First-principles data

With HSE06, we obtain for orthorhombic BaCu2O4Sr (Amm2, No. 38) an electronic permittivity of 4.27, a refractive index of 2.07, a birefringence of 0.469, a reflectance below the gap of 0.121 and an electronic polarisability of 15.4 Å³ per formula unit.

With HSE06, we obtain for Bi3CoO7 (Ama2) an electronic permittivity of 7.00, a refractive index of 2.64, a birefringence of 0.177, a reflectance below the gap of 0.204 and an electronic polarisability of 23.1 Å³ per formula unit.

With r²SCAN, we obtain for AgHgAsS3 (Cc) an electronic permittivity of 8.17, an ionic permittivity of 12.7, a refractive index of 2.86, a birefringence of 0.262, a reflectance below the gap of 0.232 and an electronic polarisability of 22.9 Å³ per formula unit.

With r2SCAN and r2SCAN+rVV10, we obtain for La3PSe6 (Cmc21) an electronic permittivity of 6.87, an ionic permittivity of 6.58, a refractive index of 2.62, a birefringence of 0.052, a reflectance below the gap of 0.201 and an electronic polarisability of 47.7 Å³ per formula unit.

Calculations on rhombohedral I3Y (R-3, No. 148) with r2SCAN and r2SCAN+rVV10 yield an electronic permittivity of 4.14, an ionic permittivity of 2.62, a refractive index of 2.03, a birefringence of 0.104, a reflectance below the gap of 0.116 and an electronic polarisability of 20.6 Å³ per formula unit.

Calculations on rhombohedral FeNiSb2Zr2 (R3m, No. 160) with r²SCAN yield an electronic permittivity of 19.0, an ionic permittivity of 9.45, a refractive index of 4.36, a birefringence of 0.010, a reflectance below the gap of 0.393 and an electronic polarisability of 23.1 Å³ per formula unit.

With HSE06, we obtain for monoclinic MoO3 (Pc, No. 7) an electronic permittivity of 5.04, a refractive index of 2.24, a birefringence of 0.526, a reflectance below the gap of 0.147 and an electronic polarisability of 6.93 Å³ per formula unit. When MoO3 (Pnma) is measured, the electronic permittivity is 5 (300 K, average over directions) and the refractive index is 2.3.

With HSE06, we obtain for monoclinic Mg4Mo2O9 (C2/c, No. 15) an electronic permittivity of 4.06, a refractive index of 2.01, a birefringence of 0.073, a reflectance below the gap of 0.113 and an electronic polarisability of 19.2 Å³ per formula unit.

Calculations on MnV2TeO7 (P-1) with r2SCAN+U and HSE06 yield an electronic permittivity of 4.37, an ionic permittivity of 5.81, a refractive index of 2.09, a birefringence of 0.153, a reflectance below the gap of 0.124 and an electronic polarisability of 18.2 Å³ per formula unit.

With r2SCAN+U and HSE06, we obtain for clinopyroxene CaFeGe2O6 an electronic permittivity of 3.37, an ionic permittivity of 7.13, a refractive index of 1.84, a birefringence of 0.047, a reflectance below the gap of 0.087 and an electronic polarisability of 12.8 Å³ per formula unit.

Calculations on Zr2SeS3 (C2/m) with HSE06 yield an electronic permittivity of 7.59, a refractive index of 2.75, a birefringence of 0.877, a reflectance below the gap of 0.218 and an electronic polarisability of 23.8 Å³ per formula unit.

Calculations on tetragonal BaGa2Se4 (I422, No. 97) with HSE06 yield an electronic permittivity of 5.40, a refractive index of 2.32, a birefringence of 0.259, a reflectance below the gap of 0.159 and an electronic polarisability of 28.3 Å³ per formula unit.

With r2SCAN and PBEsol+U, we obtain for orthorhombic As2Ca2Mn (Cmc2_1, No. 36) an electronic permittivity of 9.67, an ionic permittivity of 6.28, a refractive index of 3.11, a birefringence of 0.063, a reflectance below the gap of 0.263 and an electronic polarisability of 21.7 Å³ per formula unit.

Calculations on orthorhombic O2Si (Cmc2_1, No. 36) with r²SCAN yield an electronic permittivity of 1.98, an ionic permittivity of 1.42, a refractive index of 1.41, a birefringence of 0.015, a reflectance below the gap of 0.028 and an electronic polarisability of 3.01 Å³ per formula unit. Experiment gives O2Si (amorphous) an electronic permittivity of 2.25. Experiment gives O2Si (amorphous, fused quartz) a refractive index of 1.46 (visible). Experiment gives O2Si (phase not stated) a size of the birefringence of 0.009.

With r2SCAN+U and HSE06, we obtain for A-site-ordered perovskite Cu3Fe4NdO12 an electronic permittivity of 7.64, an ionic permittivity of 13.5, a refractive index of 2.76, a birefringence of 0.000, a reflectance below the gap of 0.220 and an electronic polarisability of 33.3 Å³ per formula unit.

With r²SCAN, we obtain for monoclinic HoO6SbSr2 (P2_1/c, No. 14) an electronic permittivity of 3.71, an ionic permittivity of 13.0, a refractive index of 1.93, a birefringence of 0.009, a reflectance below the gap of 0.100 and an electronic polarisability of 15.8 Å³ per formula unit.

With HSE06, we obtain for monoclinic Bi3ClO4 (C2/c, No. 15) an electronic permittivity of 4.73, a refractive index of 2.18, a birefringence of 0.053, a reflectance below the gap of 0.137 and an electronic polarisability of 20.2 Å³ per formula unit.

Calculations on Na2Te2O5 (C2/c) with HSE06 yield an electronic permittivity of 3.44, a refractive index of 1.86, a birefringence of 0.253, a reflectance below the gap of 0.090 and an electronic polarisability of 14.7 Å³ per formula unit.

With HSE06, we obtain for β-K2SO4-type MoO4Rb2 an electronic permittivity of 2.55, a refractive index of 1.60, a birefringence of 0.023, a reflectance below the gap of 0.053 and an electronic polarisability of 11.6 Å³ per formula unit.

With HSE06, we obtain for orthorhombic HfLa2Se5 (Pnma, No. 62) an electronic permittivity of 8.76, a refractive index of 2.96, a birefringence of 0.095, a reflectance below the gap of 0.245 and an electronic polarisability of 34.5 Å³ per formula unit.

With HSE06, we obtain for monoclinic Cs2F6NaTi (C2/m, No. 12) an electronic permittivity of 2.21, a refractive index of 1.49, a birefringence of 0.004, a reflectance below the gap of 0.038 and an electronic polarisability of 12.1 Å³ per formula unit.

Calculations on cubic Ag3Se4Ta (P-43m, No. 215) with r2SCAN and r2SCAN+rVV10 yield an electronic permittivity of 5.17, an ionic permittivity of 0.35, a refractive index of 2.27, a birefringence of 0.000, a reflectance below the gap of 0.151 and an electronic polarisability of 32.3 Å³ per formula unit.

Calculations on triclinic C20H10CoN12 (P-1, No. 2) with r2SCAN+rVV10 and HSE06 yield an electronic permittivity of 2.89, an ionic permittivity of 0.67, a refractive index of 1.70, a birefringence of 0.254, a reflectance below the gap of 0.067 and an electronic polarisability of 45.4 Å³ per formula unit.

With r²SCAN, we obtain for LiPr2(CN2)2F3 (C2/c) an electronic permittivity of 3.63, an ionic permittivity of 8.30, a refractive index of 1.91, a birefringence of 0.395, a reflectance below the gap of 0.097 and an electronic polarisability of 16.5 Å³ per formula unit.

Calculations on monoclinic GaInSe2Te2Zn (C2, No. 5) with r2SCAN and r2SCAN+rVV10 yield an electronic permittivity of 7.80, an ionic permittivity of 3.09, a refractive index of 2.79, a birefringence of 0.055, a reflectance below the gap of 0.223 and an electronic polarisability of 33.4 Å³ per formula unit.

With r²SCAN, we obtain for rhombohedral InNaO2 (R-3m, No. 166) an electronic permittivity of 3.58, an ionic permittivity of 6.13, a refractive index of 1.89, a birefringence of 0.216, a reflectance below the gap of 0.095 and an electronic polarisability of 5.46 Å³ per formula unit.

Calculations on triclinic F3OSb (P-1, No. 2) with r2SCAN and r2SCAN+rVV10 yield an electronic permittivity of 2.30, an ionic permittivity of 3.24, a refractive index of 1.52, a birefringence of 0.106, a reflectance below the gap of 0.042 and an electronic polarisability of 5.52 Å³ per formula unit.

With HSE06, we obtain for triclinic Ba5N6Ti2 (P-1, No. 2) an electronic permittivity of 6.03, a refractive index of 2.46, a birefringence of 0.078, a reflectance below the gap of 0.177 and an electronic polarisability of 39.1 Å³ per formula unit.

With HSE06, we obtain for orthorhombic Cu2O3Sr (Cmmm, No. 65) an electronic permittivity of 4.57, a refractive index of 2.14, a birefringence of 0.587, a reflectance below the gap of 0.132 and an electronic polarisability of 10.3 Å³ per formula unit.

With r2SCAN+U and HSE06, we obtain for orthorhombic CrLa2O7Sb (Imma, No. 74) an electronic permittivity of 4.24, an ionic permittivity of 12.7, a refractive index of 2.06, a birefringence of 0.046, a reflectance below the gap of 0.120 and an electronic polarisability of 18.1 Å³ per formula unit.

Calculations on Sr2ScGaSe5 (Cmc21) with HSE06 yield an electronic permittivity of 6.13, a refractive index of 2.48, a birefringence of 0.113, a reflectance below the gap of 0.180 and an electronic polarisability of 34.7 Å³ per formula unit.

Calculations on sphalerite TeZn with r2SCAN and r2SCAN+rVV10 yield an electronic permittivity of 7.83, an ionic permittivity of 2.48, a refractive index of 2.80, a birefringence of 0.000, a reflectance below the gap of 0.224 and an electronic polarisability of 9.33 Å³ per formula unit. As measured, it has an electronic permittivity of 7.28 and a refractive index of 2.71 (zincblende, single crystal, at 5100 nm, wedge exit angles).